Simulation summary

When the (100) surface plane of Al2PdFe2B2 (space group #65) (5.8 Å thick film) is calculated with HISS, the calculated band gap is 0.00 eV. We ran DFT-LDA on GaMg3 (space group #187) and found that its calculated band gap is 0.00 eV. We ran HSE on the (100) surface plane of In3PAs2 (space group #119) (8.5 Å thick film) and found that its calculated band gap is 1.62 eV. As measured, bulk In3PAs2 (alloy, F-43m) has a band gap of 0.7 eV (0 K, transmission edge and photoluminescence). We ran r²SCAN+SOC on the (100) surface plane of Ga2HfY2 (space group #127) (10.9 Å thick film) and found that its calculated band gap is 0.00 eV. We ran vdW-DF3-opt2 on the (11-20) surface plane of PdRh2Ru (space group #166) (9.4 Å thick film) and found that its calculated band gap is 0.00 eV. When Pt3Al2 (space group P63/mmc) is calculated with HSE12, the calculated band gap is 0.00 eV. We ran HSE on the (11-20) surface of InGa4PSb4 (space group R3m) (8.6 Å film) and found that its calculated band gap is 1.24 eV. When the (11-20) surface of Mg6Ir2Ag (space group P-3m1) (9.1 Å film) is calculated with r²SCAN, the calculated band gap is 0.00 eV.